Simulation summary

In the lab, W18O49 (P2/m) shows a volume of 13.13 Å³/atom (diffraction). When γ-tungsten oxide (W18O49) is calculated with rVV10, the mean atomic volume is 13.7 Å³/atom.

Measurements on Bi7O5F11 (C2) find a band gap of 4.05 eV (UV-vis diffuse reflectance). We ran RPBE on Bi7O5F11 [C2] and found that its computed electronic band gap is 3.97 eV.

When BaIrO3 [Pm-3m] is calculated with PBE+D3, the Ir spin moment is 0.00 μ_B.

In experiments on NaV2O5 (Pmmn), a = 3.611, b = 11.303, c = 4.753 Å (diffraction, on the paper's own axes). We ran DFT (PBE) on NaV2O5 [Pmmn] and found that its lattice parameter a is 3.598 Å, its lattice parameter b is 11.370 Å and its c-axis lattice parameter is 5.092 Å.